First-principles data

rhombohedral Zr4Hf3N7 (space group R3, #146), Se-for-N substitution (site 2 of 3), 1 of 14 replaced by r²SCAN → lattice parameter a 8.666 Å, c-axis lattice parameter 8.032 Å, mean dopant–neighbour distance over the 6 closest atoms 2.549 Å, atomic volume change ΔΩ/Ω0 4.825 %
orthorhombic WP2, Cr-for-W substitution, 1 of 12 replaced by r²SCAN → lattice parameter a 3.166 Å, lattice parameter b 11.15 Å, c-axis lattice parameter 4.978 Å, mean dopant–neighbour distance over the 7 closest atoms 2.438 Å, atomic volume change ΔΩ/Ω0 -0.955 %
orthorhombic Ga2Y2La (space group Fmmm, #69) by r²SCAN → lattice parameter a 6.556 Å, lattice parameter b 6.558 Å, c-axis lattice parameter 12.80 Å, mass per unit volume 5.504 g/cm³, average nearest-neighbour interatomic distance 2.902 Å, average distance between Y and its 8 nearest neighbours 3.160 Å
monoclinic Al4GaIn3As8 (space group Cm, #8), Si-for-In substitution (site 3 of 3), 1 of 6 replaced by r²SCAN → lattice parameter a 26.81 Å, lattice parameter b 4.102 Å, c-axis lattice parameter 7.155 Å, mean dopant–neighbour distance over the 4 closest atoms 2.436 Å, atomic volume change ΔΩ/Ω0 -1.247 %
tetragonal Ga3Co4Cr (space group P4/mmm, #123), Sn-for-Ga substitution (14-fold site), dopant: Sn, 16.7% by GGA-PBEsol → lattice parameter a 2.870 Å, c-axis lattice parameter 11.47 Å, mean dopant–neighbour distance over the 14 closest atoms 2.707 Å, atomic volume change ΔΩ/Ω0 3.709 %
TaMoS3Te (space group Imm2) by r²SCAN+rVV10 → lattice parameter a 3.219 Å, lattice parameter b 27.02 Å, c-axis lattice parameter 5.733 Å
monoclinic PbThRb2S4 (space group P2/m, #10), Br-for-S substitution (next to 1 Pb, 3 Rb and 2 Th), dopant: Br, 25% by r²SCAN → lattice parameter a 7.664 Å, lattice parameter b 4.123 Å, c-axis lattice parameter 8.162 Å, mean dopant–neighbour distance over the 6 closest atoms 3.268 Å, atomic volume change ΔΩ/Ω0 2.070 %
trigonal Zn2Hg3MgTe6 (space group P3m1, #156), In-for-Hg substitution (site 1 of 3), 1 of 9 replaced by r²SCAN → lattice parameter a 4.554 Å, c-axis lattice parameter 22.18 Å, mean dopant–neighbour distance over the 4 closest atoms 2.848 Å, atomic volume change ΔΩ/Ω0 1.087 %
trigonal Sn3Cu2Au (space group P-3m1, #164), Al-for-Sn substitution (site 2 of 3), 1 of 18 replaced by r²SCAN → lattice parameter a 4.187 Å, c-axis lattice parameter 15.60 Å, mean dopant–neighbour distance over the 6 closest atoms 2.665 Å, atomic volume change ΔΩ/Ω0 -1.215 %
tetragonal Zr2HfCo6Si6 (space group I4/mmm, #139) by r²SCAN → lattice parameter a 3.715 Å, c-axis lattice parameter 28.72 Å
cubic ZnCoSb (space group F-43m, #216), Pb-for-Sb substitution, 1 of 8 replaced by r²SCAN → lattice parameter a 5.865 Å, mean dopant–neighbour distance over the 4 closest atoms 2.623 Å, atomic volume change ΔΩ/Ω0 0.973 %
4Hb-TaS2 by rVV10 → lattice parameter a 3.385 Å, c-axis lattice parameter 23.89 Å [observed: a = 3.332, c = 23.62 Å (4Hb)]
orthorhombic Al3Pd5 (space group Pbam, #55) by r²SCAN → lattice parameter a 5.373 Å, lattice parameter b 10.52 Å, c-axis lattice parameter 4.043 Å [observed: a = 5.35, b = 10.41, c = 4.03 Å (diffraction, on the paper's own axes)]
Ba2MgAu, (110) film, about 8 Å thick (on the ordered crystal's own axes) by GGA-PBEsol → lattice parameter a 5.668 Å, lattice parameter b 8.559 Å, average nearest-neighbour interatomic distance 3.379 Å, vertical distance between the top and bottom atoms 5.825 Å
2H-MoS2 (space group P63/mmc), Hf substituting for Mo, 12.5% Hf by r²SCAN+D3(BJ) → lattice parameter a 3.220 Å, c-axis lattice parameter 12.19 Å, mean dopant–neighbour distance over the 6 closest atoms 2.476 Å, atomic volume change ΔΩ/Ω0 1.985 %
tetragonal AlPt5Hf (space group P4/mmm, #123) by r²SCAN → lattice parameter a 3.995 Å, c-axis lattice parameter 7.076 Å
WMo3S7Te (space group Pm) by r²SCAN+D3(BJ) → lattice parameter a 5.545 Å, lattice parameter b 3.215 Å, c-axis lattice parameter 12.73 Å
orthorhombic In3Ir2TiZr2 (space group Amm2, #38), Ta-for-Zr substitution, 1 of 6 replaced by r²SCAN → lattice parameter a 3.200 Å, lattice parameter b 12.91 Å, c-axis lattice parameter 7.424 Å, mean dopant–neighbour distance over the 12 closest atoms 2.992 Å, atomic volume change ΔΩ/Ω0 -0.934 %
monoclinic GaKH (space group C2/m, #12), Rb-for-K substitution, 1 of 24 replaced by r²SCAN → lattice parameter a 8.107 Å, lattice parameter b 4.700 Å, c-axis lattice parameter 7.353 Å, mean dopant–neighbour distance over the 4 closest atoms 2.798 Å, atomic volume change ΔΩ/Ω0 0.498 %
InGaAl3P5 (space group P1) by r²SCAN → lattice parameter a 3.923 Å, lattice parameter b 5.561 Å, c-axis lattice parameter 10.39 Å
rhombohedral MoB2, Ag-for-Mo substitution, 1 of 8 replaced by r²SCAN → lattice parameter a 3.019 Å, c-axis lattice parameter 21.17 Å, mean dopant–neighbour distance over the 10 closest atoms 2.454 Å, atomic volume change ΔΩ/Ω0 1.816 %
SrHI, sheet by HSE → lattice parameter a 4.259 Å, vertical distance between the top and bottom atoms 5.802 Å
cubic NpO2 (space group Fm-3m, #225), Y-for-Np substitution, 1 of 8 replaced by GGA-PBEsol → lattice parameter a 5.316 Å, mean dopant–neighbour distance over the 8 closest atoms 2.347 Å, atomic volume change ΔΩ/Ω0 -0.619 %
monoclinic TeO3 (space group C2/m, #12) by HSE06+D3 → lattice parameter a 5.141 Å, lattice parameter b 8.902 Å, c-axis lattice parameter 5.147 Å, mass per unit volume 5.244 g/cm³, average nearest-neighbour interatomic distance 1.930 Å, conventional unit-cell parameter β 109.2 ° [observed: TeO3 (R-3c): density 5.07 g/cm³]
orthorhombic Sn4Ag11Ni (space group Pmm2, #25), In-for-Sn substitution (site 1 of 4), 1 of 8 replaced by r²SCAN → lattice parameter a 4.728 Å, lattice parameter b 5.908 Å, c-axis lattice parameter 10.46 Å, mean dopant–neighbour distance over the 12 closest atoms 2.975 Å, atomic volume change ΔΩ/Ω0 -0.137 %
Hg2GeSiAs4 (space group I-4), Ag substituting for Hg (site 1 of 2), 1 in 8 by r²SCAN → lattice parameter a 5.949 Å, c-axis lattice parameter 11.11 Å, mean dopant–neighbour distance over the 4 closest atoms 2.559 Å, atomic volume change ΔΩ/Ω0 -0.832 %
cubic Mn4MoTi (space group F-43m, #216), Cu-for-Mn substitution, 1 of 16 replaced by r²SCAN → lattice parameter a 6.656 Å, mean dopant–neighbour distance over the 6 closest atoms 2.405 Å, atomic volume change ΔΩ/Ω0 0.362 %
tetragonal Ni2ScB2C (space group I4/mmm, #139) by r²SCAN → lattice parameter a 3.362 Å, c-axis lattice parameter 10.61 Å, mass per unit volume 5.425 g/cm³, average nearest-neighbour interatomic distance 1.820 Å, shortest interatomic distance 1.480 Å [observed: a = 3.37, c = 10.703 Å (powder)]
CuCd2GaTe4 (space group I-42m), In substituting for Cd, 1 in 8 by r²SCAN → lattice parameter a 6.291 Å, c-axis lattice parameter 12.73 Å, mean dopant–neighbour distance over the 4 closest atoms 2.851 Å, atomic volume change ΔΩ/Ω0 1.158 %
Ga3Al2N2P3 (space group Cm), C substituting for N (next to 2 Al and 2 Ga), 1 in 6 by r²SCAN → lattice parameter a 12.02 Å, lattice parameter b 3.496 Å, c-axis lattice parameter 8.800 Å, mean dopant–neighbour distance over the 4 closest atoms 1.987 Å, atomic volume change ΔΩ/Ω0 0.446 %
Ir2SnB2 (space group I4/mmm) by r²SCAN → lattice parameter a 3.283 Å, c-axis lattice parameter 12.03 Å, mass per unit volume 13.44 g/cm³, average nearest-neighbour interatomic distance 2.298 Å, average distance between Sn and its 8 nearest neighbours 2.813 Å
tetragonal Cu3Au5 (space group P4/mmm, #123) by r²SCAN → lattice parameter a 2.869 Å, c-axis lattice parameter 14.87 Å, mass per unit volume 15.95 g/cm³, average nearest-neighbour interatomic distance 2.680 Å, shortest interatomic distance 2.677 Å